{"formula": "TaNbW2", "sg": "F-43m", "case": "at 6 GPa", "xc": "WC", "mean density of states in a window of roughly ±0.2 eV centred on E_F [states/eV per atom]": 0.620, "mean carrier speed at the Fermi energy [10⁵ m/s]": 7.542}
{"formula": "BaSrTiPbO6", "sg": "Pmm2, No. 25", "case": "(001) in-plane biaxial strain of +0.8%", "xc": "PBE", "energy relative to the unstrained structure [meV/atom]": 1.247, "⟨σ_∥⟩ (tension positive) [GPa]": 1.701}
{"formula": "HfTaSi4", "sg": "F222, No. 22", "xc": "PBE", "mass per unit volume [g/cc]": 8.502, "avg. NN distance r_NN [angstrom]": 2.595, "a-axis lattice constant [angstrom]": 4.939, "lattice constant b [angstrom]": 8.490, "c-axis lattice parameter [angstrom]": 8.790, "average distance from the Ta site to its 10 nearest neighbors [angstrom]": 2.766}
{"formula": "TiSi2O6", "sg": "C222, No. 21", "case": "(001) in-plane biaxial strain of +1.5%", "xc": "PBE", "remark": "doubtful", "hole effective mass m_h* harmonically averaged over directions [m_0]": 2.300}
{"formula": "GaSe", "case": "sheet", "xc": "optB88-vdW", "VBM depth below vacuum [eV]": 6.0}
{"formula": "cubic Rb2MnF6", "case": "+1.6% biaxial (111) strain at constant perpendicular cell length", "xc": "optB88-vdW+U", "largest single-site spin moment (m_max) [Bohr magnetons]": 2.906}
{"formula": "MnFe7", "sg": "Cmmm, No. 65", "xc": "WC", "net magnetization [μB per atom]": 2.0}
{"formula": "Pd4GeSi", "sg": "P-6m2", "case": "at 1.5 GPa", "xc": "PBE", "cell volume per atom [A^3/atom]": 15}
{"formula": "CdI2-type ZrSe2", "xc": "r2SCAN+D3(BJ)", "bulk modulus B [GPa]": 34}
{"formula": "SrHfZn2", "sg": "P4/mmm, No. 123", "case": "uniaxial strain ε = -1% along [001]", "xc": "PBE", "a-axis lattice constant [angstrom]": 3.491, "c-axis lattice parameter [angstrom]": 7.377, "mass per unit volume [g/cc]": 7.330, "avg. NN distance r_NN [angstrom]": 2.981, "shortest bond length from Zn to its first coordination sphere [angstrom]": 2.866, "d_max from Zn to its first coordination shell [angstrom]": 2.910}
{"formula": "Sr2TiRuO6", "sg": "I4/m", "xc": "PBEsol", "mean density of states in a window of roughly ±0.2 eV centred on E_F [states/eV per atom]": 0.304, "spin polarisation near the Fermi level [%]": -51.15, "largest single-site spin moment (m_max) [Bohr magnetons]": 1.238}
{"formula": "monoclinic AlNbO4", "case": "(100) in-plane biaxial strain of +1.5%", "xc": "HSE06@PBE", "computed energy gap [eV]": 5.4}
{"formula": "2H-SiC", "sg": "P6_3mc, No. 186", "case": "(10-10) in-plane biaxial strain of +0.8%", "xc": "GFN1-xTB (tight binding)", "computed minimum vertical band gap [eV]": 4.148, "experiment": "unstrained SiC (cubic, F-43m): smallest direct gap = 6.0 eV (300 K)"}
{"formula": "Co9Cu5", "sg": "P3m1, No. 156", "case": "(0001) in-plane biaxial strain of -1.6%", "xc": "PBEsol", "net magnetization [μB per atom]": 1.0}
{"formula": "In2AlGaMg2O8", "sg": "Pm, No. 6", "case": "uniaxial strain ε = +2% along [001]", "xc": "SevenNet-l3i5 (machine-learned potential)", "energy relative to the unstrained structure [meV/atom]": 2.405, "uniaxial stress σ (positive in tension) [GPa]": 3.278}
{"formula": "calcite-type ScBO3", "sg": "R-3c, No. 167", "case": "under +3.6% shear between [0001] and [1-100]", "xc": "SCAN", "energy relative to the unstrained structure [meV/atom]": 3.878, "stress in shear [GPa]": 2.956}
{"formula": "La5Fe2Co17", "sg": "R-3m, No. 166", "xc": "PBE", "cell volume per atom [A^3/atom]": 15}
{"formula": "Sn3GeO8", "sg": "P2, No. 3", "xc": "MACE-MPA-0 (machine-learned potential)", "cell volume per atom [A^3/atom]": 12}
{"formula": "B3 MgO", "case": "at the lattice parameters of ZnO", "xc": "r2SCAN", "polycrystalline shear modulus in the Voigt-Reuss-Hill approximation [GPa]": 46.60, "Hill-averaged Young's modulus [GPa]": 124.7, "c11 [GPa]": 157.0, "c12 [GPa]": 113.8, "c44 [GPa]": 77.48, "experiment": "unstrained MgO (Fm-3m): shear modulus = 128 GPa (recommended reference value G0, fully dense), Young's modulus = 310 GPa (ceramic, typical value)"}
{"formula": "NiAs2O6", "sg": "P-31m, No. 162", "xc": "WC", "largest single-site spin moment (m_max) [Bohr magnetons]": 1.609, "experiment": "ordered moment = 2.11 μB (for Ni)"}
{"formula": "Ba2ZrSnO6", "sg": "P4/mmm, No. 123", "xc": "PBEsol", "electron effective mass m* [m_0]": 0.31}
{"formula": "Ge2NBr", "case": "sheet, on the lattice of Ge2NI", "xc": "PW91", "CBM depth below vacuum [eV]": 4.2}
{"formula": "KAgCl2", "sg": "P-3m1, No. 164", "xc": "PBE+D4", "hole effective mass m_h* harmonically averaged over directions [m_0]": 1.528}
{"formula": "rock-salt TaC", "case": "(001) in-plane biaxial strain of -2%", "xc": "PBE", "softest optical mode frequency at q = 0 (negative if unstable) [1/cm]": 512.2}
{"formula": "Ti2NF2I", "sg": "Pmmm, No. 47", "case": "at the lattice parameters of Ti2NF2Br", "xc": "PBEsol", "avg. NN distance r_NN [angstrom]": 2.092, "average distance from the I site to its 4 nearest neighbors [angstrom]": 2.738}
{"formula": "NiCrO4", "sg": "Cmcm, No. 63", "xc": "PBE", "net magnetization [μB per atom]": 0.3}
{"formula": "rock-salt RbCl", "case": "at 6 GPa", "xc": "PBE", "computed energy gap [eV]": 5.7, "experiment": "RbCl (Fm-3m) at ambient pressure: band gap = 8.29 eV"}
{"formula": "Fe2Co2PtNi", "sg": "P4mm", "case": "+1.2% biaxial strain in the (001) plane", "xc": "EAM (force field)", "energy relative to the unstrained structure [meV/atom]": 1.677, "⟨σ_∥⟩ (tension positive) [GPa]": 1.958}
{"formula": "CSiO4", "sg": "I4_1md, No. 109", "case": "uniaxial strain ε = -2.4% along [110]", "xc": "PBEsol+D3", "computed minimum vertical band gap [eV]": 4.906}
{"formula": "cubic antiperovskite Na3OI", "case": "(001) in-plane biaxial strain of +2.4%", "xc": "GW (G₀W₀@PBE)", "computed minimum vertical band gap [eV]": 3.021}
{"formula": "Sn2SSe", "case": "sheet", "xc": "LAK", "hole effective mass m_h* harmonically averaged over directions [m_0]": 0.208}
{"formula": "HfTi6C7", "sg": "R-3m, No. 166", "xc": "PBE", "a-axis lattice constant [angstrom]": 3.103, "c-axis lattice parameter [angstrom]": 53.04, "mass per unit volume [g/cc]": 6.191, "avg. NN distance r_NN [angstrom]": 2.186, "shortest bond length from Ti to its first coordination sphere [angstrom]": 2.180, "d_max from Ti to its first coordination shell [angstrom]": 2.181}